Computed values

| Formula | Space group | measured | Method | Result |
|---|---|---|---|---|
| Cd5SeTe4 | R3m, No. 160 | - | GGA-PBE | elastic constant C13 24.64 GPa; elastic constant C33 62.19 GPa; elastic constant C44 11.64 GPa |
| Al4TeSe2S | P3m1, No. 156 | - | PBE+D4 | elastic constant C13 11.45 GPa; elastic constant C33 41.34 GPa; elastic constant C44 9.68 GPa; Poisson's ratio (Hill average) 0.252 |
| hcp aluminum | - | Al (Fm-3m): Poisson's ratio = 0.355 (298 K); Al (fcc, Fm-3m): transverse speed of sound = 3.13 km/s (resonant ultrasound spectroscopy); Al (phase not stated): longitudinal speed of sound = 6.42 km/s (298 K, orientation average) | GGA-PBEsol | elastic constant C13 56.23 GPa; elastic constant C33 114.2 GPa; elastic constant C44 11.39 GPa; Poisson's ratio (Hill average) 0.378; longitudinal speed of sound in a polycrystal 6.266 km/s; transverse speed of sound in a polycrystal 2.773 km/s |
| HfWSi | P3m1, No. 156 | - | GGA-PBEsol | elastic constant C13 150.0 GPa; elastic constant C33 260.3 GPa; elastic constant C44 88.88 GPa; Poisson's ratio (Hill average) 0.396; longitudinal speed of sound in a polycrystal 4.178 km/s; transverse speed of sound in a polycrystal 1.736 km/s |
| CaPbF4 | P4/mmm, No. 123 | - | GGA-PBE | elastic constant C13 47.75 GPa; elastic constant C33 134.0 GPa; elastic constant C44 22.56 GPa; Poisson's ratio (Hill average) 0.325; longitudinal speed of sound in a polycrystal 4.422 km/s; transverse speed of sound in a polycrystal 2.251 km/s |
| moncheite (platinum ditelluride) | - | - | rev-vdW-DF2 | elastic constant C13 37.97 GPa; elastic constant C33 60.16 GPa; elastic constant C44 33.67 GPa; Poisson's ratio (Hill average) 0.262 |
| CSi5N8 | I-4, No. 82 | - | GFN1-xTB (tight binding) | elastic constant C13 179.7 GPa; elastic constant C33 361.8 GPa; elastic constant C44 137.1 GPa; Poisson's ratio (Hill average) 0.296; Vickers hardness (empirical estimate) 17.18 GPa; longitudinal speed of sound in a polycrystal 10.88 km/s |
| Ag3Cu3N2 | P-4m2 | - | GGA-PBE | elastic constant C13 50.00 GPa; elastic constant C33 159.1 GPa; elastic constant C44 10.13 GPa; Poisson's ratio (Hill average) 0.379; longitudinal speed of sound in a polycrystal 4.275 km/s; transverse speed of sound in a polycrystal 1.890 km/s |
| ZrZn2In | P4/mmm | - | GGA-PBE | elastic constant C13 59.04 GPa; elastic constant C33 139.5 GPa; elastic constant C44 62.05 GPa; Poisson's ratio (Hill average) 0.242; longitudinal speed of sound in a polycrystal 4.692 km/s; transverse speed of sound in a polycrystal 2.737 km/s |
| Ga5Al3Se8 | P3m1, No. 156 | - | PBE+D3(BJ) | elastic constant C13 10.01 GPa; elastic constant C33 36.50 GPa; elastic constant C44 9.31 GPa; Poisson's ratio (Hill average) 0.246 |
| Mg2PI | P3m1 | - | LDA | elastic constant C13 11.42 GPa; elastic constant C33 37.03 GPa; elastic constant C44 3.34 GPa |
| ZrSiC2 | P4/mmm | - | GGA-PBEsol | elastic constant C13 109.6 GPa; elastic constant C33 337.1 GPa; elastic constant C44 99.50 GPa; Drude plasma energy (mean over directions) 5.393 eV; Drude plasma energy (in the basal plane) 5.008 eV; Drude plasma energy (along c) 6.091 eV |
| Mg3CdZn2Se6 | P3m1, No. 156 | - | GGA-PBEsol | elastic constant C13 36.25 GPa; elastic constant C33 90.52 GPa; elastic constant C44 14.27 GPa; Poisson's ratio (Hill average) 0.351; longitudinal speed of sound in a polycrystal 4.194 km/s; transverse speed of sound in a polycrystal 2.007 km/s |
| Ga5AlPAs5 | P3m1, No. 156 | - | GGA-PBE | elastic constant C13 25.57 GPa; elastic constant C33 145.6 GPa; elastic constant C44 33.91 GPa |
| W3ReSe8 | P-6m2, No. 187 | - | PBE+D3(BJ) | elastic constant C13 19.95 GPa; elastic constant C33 68.36 GPa; elastic constant C44 24.39 GPa; largest spin moment on one atom 0.285 μB; Poisson's ratio (Hill average) 0.194 |
| YAlN2 | P3m1 | - | GGA-PBEsol | elastic constant C13 113.8 GPa; elastic constant C33 206.0 GPa; elastic constant C44 34.94 GPa; Poisson's ratio (Hill average) 0.360; longitudinal speed of sound in a polycrystal 6.777 km/s; transverse speed of sound in a polycrystal 3.165 km/s |